First-principles data

When ScIn2P2As (space group P-6m2) is calculated with PBE+D3(BJ), the DOS within ~0.2 eV of E_F is 0.121 states/eV per atom. When Mg2PtGa (space group F-43m) is calculated with DFT-LDA, the mean atomic volume is 15.7 Å3/atom. In experiments on Mo (Im-3m), the volume is 15.58 Å³/atom (diffraction). When Mo (space group Im-3m) is calculated with GGA-PBEsol, the mean atomic volume is 15.3 Å3/atom. We ran GGA-PBEsol on ordered PdNiGe0.75Si1.25 (space group Pm) and found that its mean atomic volume is 13.7 Å3/atom. We ran PET-OMat-S (machine-learned potential) on CsCl-type caesium auride (space group Pm-3m) and found that its compression modulus is 10 GPa. When C2Si (space group P3m1) (-1.2% biaxial strain in the (0001) plane) is calculated with Tersoff (force field) (remark: without LO-TO splitting), the highest Γ-point phonon frequency is 1356 1/cm. We ran GGA-PBE on Ca2ZrSnO6 (space group I4/m) (remark: doubtful) and found that its harmonic mean of the directional hole effective masses is 1.508 m_e. We ran DFT-LDA on HfWGa6 (space group C2/m) and found that its calculated band gap is 0.00 eV. When TiS2 (titanium disulphide) (space group P-3m1) (biaxially strained by +3% in the (0001) plane) is calculated with optB88-vdW (remark: without LO-TO splitting), the highest Γ-point phonon frequency is 329 1/cm. When AlBN2 (space group P3m1) is calculated with GGA-PBEsol (remark: without LO-TO splitting), the highest Γ-point phonon frequency is 1019 1/cm. In the lab, NiNb2O6 (Pbcn) shows a volume of 11.09 Å³/atom (diffraction). We ran GGA-PBEsol on NiNb2O6 (nickel(II) niobate) (space group P-1) and found that its mean atomic volume is 12.1 Å3/atom. When MgLa2O4 (space group I4/mmm) (+1.6% biaxial strain parallel to (001), zero out-of-plane strain) is calculated with HSE06@PBE, the calculated min. direct gap is 4.464 eV. When Hf2N (dihafnium nitride) (space group P4_2/mnm) is calculated with r2SCAN meta-GGA, the formation energy per atom is -1.42 eV per atom. We ran PBE+D3(BJ) on TiZr2S4Se2 (space group P-3m1) and found that its mean atomic volume is 21.3 Å3/atom. When HfPtSe4 (space group P-3m1) is calculated with rev-vdW-DF2 (remark: doubtful: it includes the strain energy of another functional's geometry), the formation energy per atom is -0.86 eV per atom. When PbGe (space group F-43m) (fixed SnGe cell) is calculated with PET-OMAD-S (machine-learned potential), the compression modulus is 66 GPa.